Computed values

| Compound | Space group | System | Theory | Remark | Result | expt. |
|---|---|---|---|---|---|---|
| (102)-oriented V3Mn2Ru surface | P4/mmm, No. 123 | - | DFT-r2SCAN | - | electron work function 4.17 eV | - |
| Al2GeTe | I-42d | - | DFT-HSE06 | - | computed lowest direct bandgap 1.61 eV; computed fundamental gap including spin–orbit effects 1.45 eV | - |
| ZrCu4Ag | F-43m | (100) surface | DFT-PBEsol | - | E_surf 1.87 J m-2 | - |
| KCa(CO3)F | P-6m2, No. 187 | - | r2SCAN+rVV10 | - | mean atomic volume 14.0 Å3/atom | volume 14.32 Å³/atom (293 K, diffraction) |
| SrMg2Sb2 | P-3m1, No. 164 | - | DFT-r2SCAN | - | mean atomic volume 30.4 Å3/atom | volume 29.96 Å³/atom (diffraction) |
| Ag11ZnV12F72 | C2/m, No. 12 | - | DFT-r2SCAN | the magnetic order is undecided | largest site-resolved magnetic moment 0.20 Bohr magnetons; J_s 0.01 T; magnitude of the spin polarization at the Fermi level 100 % | - |
| Hf2Ir | Pnma | (102) surface | DFT-r2SCAN | - | electron work function 3.28 eV | - |
| NaMgAu5 | I-4m2 | - | DFT-r2SCAN | - | mean atomic volume 18.9 Å3/atom | - |